DFT results

PBEsol gives TiMoN2 (P-6m2) a bulk modulus of 332 GPa.
PET-OMAD-S (machine-learned potential) predicts that ZnInGaSe4 (I-4) has a bulk modulus of 37 GPa.
PET-OMat-S (machine-learned potential) predicts that Y2ScAlN4 (R-3m) has a bulk modulus of 172 GPa.
PBEsol predicts that InAg2Sb (P-6m2) has a bulk modulus of 76 GPa.
PBEsol gives ZnCdTe2 (P-4m2) a bulk modulus of 46 GPa.
r2SCAN gives RbO3Cl (R3m) a bulk modulus of 22 GPa.
PET-OMAD-S (machine-learned potential) gives NbFeSb half-Heusler (at 6 GPa) a bulk modulus of 202 GPa.
PET-OMAD-S (machine-learned potential) predicts that cubic VC has a bulk modulus of 284 GPa.
PBEsol predicts that TiAu2Al (Fm-3m) has a bulk modulus of 157 GPa.
PBEsol predicts that NbP2 (C2/m) has a bulk modulus of 167 GPa.
PET-OMAD-S (machine-learned potential) predicts that hexagonal-diamond Ge (P63/mmc) (at 6 GPa) has a bulk modulus of 90 GPa. In the lab, Ge (phase not stated) at ambient pressure shows a bulk modulus of 75.4 GPa (273 K, cubic, from single-crystal elastic constants).
r2SCAN predicts that VNbCS (R3m) has a bulk modulus of 168 GPa.
PBEsol predicts that CaPd2P2 (Fmmm) has a bulk modulus of 128 GPa.
MACE-MPA-0 (machine-learned potential) predicts that Ru2GeTa (P4/mmm) (remark: doubtful: the cell is unstable against strain in DFT) has a bulk modulus of 250 GPa.
MACE-MPA-0 (machine-learned potential) predicts that TiWAlC (P63mc) has a bulk modulus of 213 GPa.
PBEsol predicts that rock-salt KBr (Fm-3m) has a bulk modulus of 16 GPa. Measurements on it find a bulk modulus of 14.64 GPa (rocksalt, 298 K, isothermal, from compiled elastic constants).
PET-OMAD-S (machine-learned potential) predicts that delafossite CuAlO2 (R-3m) (at 4 GPa) has a bulk modulus of 197 GPa. Experiment gives CuAlO2 (R-3m) a bulk modulus of 200 GPa (high-pressure X-ray diffraction).
PBEsol gives AlWMoNi (F-43m) a bulk modulus of 226 GPa.
PBEsol gives rock-salt BaTe (Fm-3m) (-2% biaxial strain in the (001) plane) a bulk modulus of 38 GPa. In experiments on unstrained BaTe (Fm-3m), the bulk modulus is 29.4 GPa.
rev-vdW-DF2 predicts that rock-salt CaTe (Fm-3m) has a bulk modulus of 39 GPa. When it is measured, the bulk modulus is 42 GPa (powder).
PBEsol gives InAl2BN4 (P-42m) (-2% uniaxial strain along [001]) a bulk modulus of 215 GPa.
PET-OMAD-S (machine-learned potential) predicts that LuOF (R-3m) has a bulk modulus of 133 GPa.
MACE-MPA-0 (machine-learned potential) gives Ta2CSi (Pmm2) a bulk modulus of 184 GPa.
PBEsol gives ScInN2 (R-3m) (+1.2% biaxial strain in the (10-10) plane) a bulk modulus of 181 GPa.